Crystal & Symmetry & System & Functional & Computed band gap [eV] & experimental value \\
\hline
CuP$_{2}$(001) surface & #14 & slab thickness = 6.9 Å & DFT-PBEsol & 0.00 & bulk CuP2 (P21/c): band gap 1.51 eV (optical absorption edge at room temperature) \\